With PBEsol, we obtain for the Ti(Hf) defect in HfMoFe₄ in F-43m (1 in 4) a density of states within about 0.4 eV of the Fermi level of 1.402 states/eV per atom, a spin polarisation near the Fermi level of -1.27 %, a net spin moment of the cell of 14.28 μB and a largest spin moment on one atom of 1.252 μB.
With r2SCAN, we obtain for a ScIrGa₂(001) slab in P2₁/m (14.4 Å film) a surface energy of 1.3 J/m².
With r2SCAN, we obtain for a (001) film of NiSi (about 8 Å thick) a work function of 4.4 eV.
With SevenNet-0 (machine-learned potential), we obtain for monoclinic Ag₂CO₃ a formation energy of -0.8 eV per atom. When it is measured, the formation enthalpy is -505.8 kJ/mol (powder, 298 K, standard thermochemical value).
Calculations on a VO(001) slab in P4/nmm (4.5 Å film) with PBEsol+DMFT yield a largest lasting moment of a d shell in the paramagnet of 2.831 μB and a largest instantaneous moment of a d shell of 2.930 μB.
With HSE12s, we obtain for Rh₂NiIn₃ in P-3m1 a calculated band gap of 0.0 eV.
Calculations on the V(In)[0] defect (site 1 of 2) in ordered In₀.₂₅Ga₀.₆₂₅Al₀.₁₂₅P in P3m1 (48-atom cell, from the pure elements) with AM05 (remark: doubtful: it includes the strain energy of another functional's geometry) yield a formation energy of 2.9 eV.
Calculations on a LaRu₂GeSi(100) slab in I4mm (6.3 Å film) with r2SCAN yield a density of states within about 0.2 eV of the Fermi level of 0.672 states/eV per atom.
With PBEsol, we obtain for the (001) surface of PbO2 in Pnma (8.5 Å film) (remark: doubtful: the cells may differ in a second way, such as a distortion that only some of them made, so their differences needn't come from the stated change) a surface energy of 1.0 J/m².
With r2SCAN, we obtain for a neutral Pd vacancy (next to 8 Pd and 4 Pt) in RhPtPd6 in P4/mmm (32-atom cell) a density of states within about 0.4 eV of the Fermi level of 1.605 states/eV per atom.
With HSE12s, we obtain for a Fe₄Pt₂Pd₃(100) slab in C2/m (8.0 Å film) a magnetic moment of 1.7 μB per atom.
With r2SCAN, we obtain for TiAuZn₂ in Fm-3m a volume of 15 Å³ per atom.